Calculated properties

With SevenNet-l3i5 (machine-learned potential), we obtain for orthorhombic SnSiO4 [Cmmm, no. 65] a cell volume per atom of 10 Å3/atom. Calculations on monoclinic HfCoNi2Si4 [Pm, no. 6] (-1% uniaxial strain along [100]) with GGA-PBEsol yield a cell volume per atom of 13 Å3/atom. Calculations on monoclinic Zn2GaAl3O8 [Cm, no. 8] (-3% uniaxial strain along [001]) with SevenNet-l3i5 (machine-learned potential) yield a cell volume per atom of 10 Å3/atom. With PBE+D3(BJ), we obtain for monoclinic BiSbTe3 [C2/m, no. 12] a cell volume per atom of 32 Å3/atom. Calculations on trigonal NiCu7In4 [P-3m1, no. 164] (at 8 GPa) with PET-OMat-S (machine-learned potential) yield a cell volume per atom of 14 Å3/atom. Calculations on alpha-LiAlO2 [R-3m] with rigid-ion Morse (force field) yield a cell volume per atom of 8 Å3/atom. Experimentally, LiAlO2 (P41212) has a volume of 10.43 Å³/atom (345 K, diffraction). With AM05, we obtain for YIn2AlO6 [R3] (+1.6% uniaxial strain along [0001]) a cell volume per atom of 12 Å3/atom. Calculations on tetragonal Ag2YInTe4 [I-4, no. 82] with revPBE yield a cell volume per atom of 37 Å3/atom. Calculations on trigonal In3GaSe3S [P3m1, no. 156] with DFT-LDA yield a cell volume per atom of 26 Å3/atom. With GGA-PBEsol, we obtain for L12 Ag3Au [Pm-3m] a cell volume per atom of 17 Å3/atom. Calculations on orthorhombic NiGe [Pnma] (-1% biaxial strain in the (001) plane) with MACE-MPA-0 (machine-learned potential) yield a cell volume per atom of 14 Å3/atom. In the lab, unstrained NiGe (Pnma) shows a volume of 13.40 Å³/atom (diffraction). Calculations on Fe2PtNi [Cmmm] (-1% uniaxial strain along [001]) with EAM (force field) yield a cell volume per atom of 12 Å3/atom. With PET-OMat-S (machine-learned potential), we obtain for rhombohedral In4NAsSb2 [R3m, no. 160] a cell volume per atom of 29 Å3/atom. Calculations on tetragonal NdTlV2O8 [P4/nnc, no. 126] with PBE+U yield a cell volume per atom of 13 Å3/atom. Calculations on Ni3TeO6 [R3] (-1% biaxial strain in the (0001) plane) with GGA-PBEsol yield a cell volume per atom of 10 Å3/atom. Experimentally, unstrained Ni3TeO6 (R3) has a volume of 10.34 Å³/atom (diffraction). With GGA-PBEsol, we obtain for hexagonal YRu3Si2 [P6/mmm, no. 191] (+1.5% biaxial strain in the (10-10) plane) a cell volume per atom of 16 Å3/atom.